When NaLiBr2 (P4/mmm) is calculated with DFT-PBEsol, the bulk modulus is 25 GPa.
When La2ScAlO6 (No. 14) is calculated with DFT-PBEsol, the bulk modulus is 176 GPa.
We ran PET-OMat-S (machine-learned potential) on CdGeNBi (No. 156) and found that its bulk modulus is 47 GPa.
We ran DFT (LDA) on HgS (F-43m) (on the lattice of HgSe) and found that its bulk modulus is 34 GPa. Experiment gives HgS (P3221) a bulk modulus of 19.4 GPa (powder, high-pressure X-ray diffraction to 20 GPa).